DFT results

AlYO3 [Pnma, #62] was studied in BLYP, where its lattice constant a equals 5.436 Å, its lattice constant b equals 7.497 Å and its lattice constant c equals 5.254 Å. In the lab, AlYO3 (Pnma) shows a = 3.68 Å (perovskite, pseudocubic one-formula cell, on the paper's own axes).
NaB3O5 [P21/c] was studied in HSE06+D3, where its volume equals 10.9 Å³ per atom. Measurements on it find a volume of 11.12 Å³/atom (diffraction).
Within r2SCAN+D3, Al11NaO17 [P63/mmc, #194] is found to have a volume of 10.5 Å³ per atom. In the lab, it shows a volume of 10.53 Å³/atom (diffraction).
K3SmAs2S8 [C2/c] was studied in revPBE, where its formation energy equals -0.89 eV per atom.
skutterudite RhAs3 was studied in LAK, where its bulk modulus equals 107 GPa. In the lab, it shows a bulk modulus of 130 GPa (skutterudite).
Within GGA-PBE, zinc-blende BN is found to have an isotropic shear modulus of 381 GPa, an isotropic Young's modulus of 852 GPa, an isotropic Poisson's ratio of 0.118, an elastic constant C11 of 779 GPa, an elastic constant C12 of 169 GPa and an elastic constant C13 of 169 GPa. In experiments on it, the shear modulus is 410 GPa (zincblende, ceramic, resonance ultrasound spectroscopy with micromechanics correction), the Young's modulus is 850 GPa (cubic, polycrystal, bulk, 100 nm indent depth, nanoindentation), the Poisson's ratio is 0.12 (single crystal, dense-aggregate value from single-crystal elastic constants), the C11 is 820 GPa (cubic (c-BN)) and the C12 is 190 GPa.
ZnTe [F-43m, #216] was studied in rev-vdW-DF2 (remark: without LO-TO splitting), where its highest zone-center phonon frequency equals 173 cm⁻¹. In experiments on ZnTe (F-43m), the highest zone-centre phonon is 176.8 cm⁻¹ (inelastic neutron scattering at room temperature).
Within mTASK, CoHoO3 [Pnma, #62] (structure from r2SCAN with a Hubbard U correction) (remark: 4f levels left out) is found to have a computed band gap of 1.35 eV.
Within LAK, Pb3Sc5 [P63/mcm, #193] is found to have a formation energy of -0.43 eV per atom. In the lab, it shows a formation enthalpy of -490.4 kJ/mol (high-temperature direct synthesis calorimetry).
Within HSEsol, Na2SiO3 [Cmc21, #36] is found to have a volume of 12.6 Å³ per atom. Experiment gives it a volume of 12.58 Å³/atom (diffraction).
rock-salt AgBr [Fm-3m] was studied in optB86b-vdW, where its volume equals 23.8 Å³ per atom. In experiments on it, the volume is 24.04 Å³/atom (diffraction).
Within GGA-PBEsol, AgGdGe [P-62m, #189] is found to have a volume of 20.3 Å³ per atom. Experiment gives it a volume of 20.92 Å³/atom (diffraction).